tetragonal yttrium digermanate | DFT-r2SCAN | E_form: -2.8 eV per atom
Sr3Pt4In4 in No. 71 | DFT-r2SCAN | E_form: -0.9 eV per atom
Ti4NbNi4P4 in No. 87 | DFT-r2SCAN | E_form: -1.1 eV per atom
PuRuB2 in Pnma | DFT-r2SCAN | E_form: -0.6 eV per atom
pyrochlore Lu2Mn2O7 | DFT-r2SCAN | E_form: -2.9 eV per atom
1T-hafnium(IV) telluride in No. 164 | r²SCAN+rVV10 | E_form: -1.0 eV per atom
Ba8Nb7ReO28 in No. 8 | DFT-r2SCAN | E_form: -3.0 eV per atom
La2CuSi3 in No. 69 | DFT-r2SCAN | E_form: -0.8 eV per atom
Magnéli phase V5O9 in P-1 | DFT-HSE06 | E_form: -2.7 eV per atom [experiment: formation enthalpy -3393 kJ/mol, or -2.512 eV/atom (powder, 298.15 K, combustion calorimetry)]
Ba2Pd5As3 in Ibam | DFT-r2SCAN | E_form: -0.8 eV per atom
Ti6Al7 in No. 166 | DFT-PBEsol | E_form: -0.3 eV per atom
cobalt(II) niobate (CoNb2O6) in No. 136 | r²SCAN+rVV10 | E_form: -2.6 eV per atom